crystal	space group	case	method	remark	result	measured
Sc4Al3N7	Cm	neutral Al vacancy (site 1 of 3), 42-atom cell	r²SCAN+D3(BJ)-ATM	doubtful: the moment doesn't fit the electron count, so bands are partly filled on this k-mesh	total spin magnetic moment of the cell 1.983 Bohr magnetons; largest on-site spin moment 0.311 Bohr magnetons	-
HfS	I41md	(110) surface, 8.3 Å film	GGA-PBEsol	doubtful	WF 3.0 eV	-
BaCaCdSb2	Cmc2_1, orthorhombic	(100) face, t_film = 9.4 Å	r²SCAN+D3(BJ)-ATM	doubtful: it includes the strain energy of another functional's geometry	surface energy γ 0.8 J m-2	-
MgNi	P6_3/mmc, hexagonal	-	GGA-PBEsol	-	electronic density of states near the Fermi level (within about 0.4 eV) 0.754 states/eV per atom	-
SnHgS2	P-1, triclinic	(010) face, t_film = 10.4 Å	r²SCAN-L	-	WF 5.1 eV	-
NiAuAgIn2	P3m1, trigonal	(11-20) face, t_film = 8.8 Å	HSE	-	calculated band gap E_g 0.0 eV	-
Ga3Al3AsSb5	P3m1, trigonal	-	r²SCAN	-	calculated maximum gap around the Fermi energy 0.602 eV; calculated HOMO-LUMO gap 0.602 eV	-
Ti3Ir2NiGa3	P-62m, hexagonal	-	r²SCAN-L	-	electronic density of states near the Fermi level (within about 0.2 eV) 0.276 states/eV per atom	-
LaNb2O6	C2/m, monoclinic	-	SevenNet-0 (machine-learned potential)	-	heat of formation -2.9 eV/atom	-
Cd2Si	Fm-3m, cubic	-	HSE	-	calculated band gap E_g 0.0 eV	-
Tl2Cu2HfSe4	C2/m	(010) surface, 5.8 Å film	HSE	-	average distance from each atom to its closest neighbor 2.544 Å; film thickness t from the outermost nuclear positions 6.610 Å; shortest interatomic contact 2.382 Å	-
SrMnO3 (strontium manganite)	Pm-3m, cubic	-	r²SCAN	-	volume per atom 11 A^3/atom	SrMnO3 (P63/mmc): volume 11.64 Å³/atom (diffraction)